Calculated properties

According to HSE06@PBE, a sheet of Ge2SSe has an ionization potential of 4.41 eV.
At the r²SCAN level, trigonal C₃Nb₃SiV (space group P3m1) (-3% uniaxial strain along [1-100]) shows a lattice constant a of 3.071 Å, a lattice constant c of 22.80 Å, a density of 6.894 g/cm³, a mean distance to the nearest neighbour of 2.196 Å, a shortest distance from C to its first shell of neighbours of 2.009 Å and a longest distance from C to its first shell of neighbours of 2.248 Å.
At the GGA-PBEsol level, tetragonal Al₂GaO₆Sc (space group I4̄2m) shows a hole mass (harmonic mean over directions) of 1.330 m_e.
According to HSEsol, trigonal ordered Ge₀.₇₅Si₀.₂₅ (space group P3m1) has a calculated smallest direct gap of 0.596 eV.
According to rev-vdW-DF2, trigonal Ge₂Sc₂Te₅ (space group P3̄m1) has a volume of 28.5 Å³ per atom.
According to SevenNet-l3i5+D3(BJ) (machine-learned potential), monoclinic copper diphosphide (space group P2₁/c) (+1% biaxial strain in the (010) plane) has a volume of 15.4 Å³ per atom. In the lab, unstrained CuP2 (P21/c) shows a volume of 16.14 Å³/atom (diffraction).
At the GGA-PBE level, tetragonal BiCsO₆Zr₂ (space group P4/mmm) shows a calculated smallest direct gap of 2.556 eV.
At the GGA-PBEsol level, orthorhombic AgCu₂Rh (space group Pmm2) shows a volume of 13.4 Å³ per atom.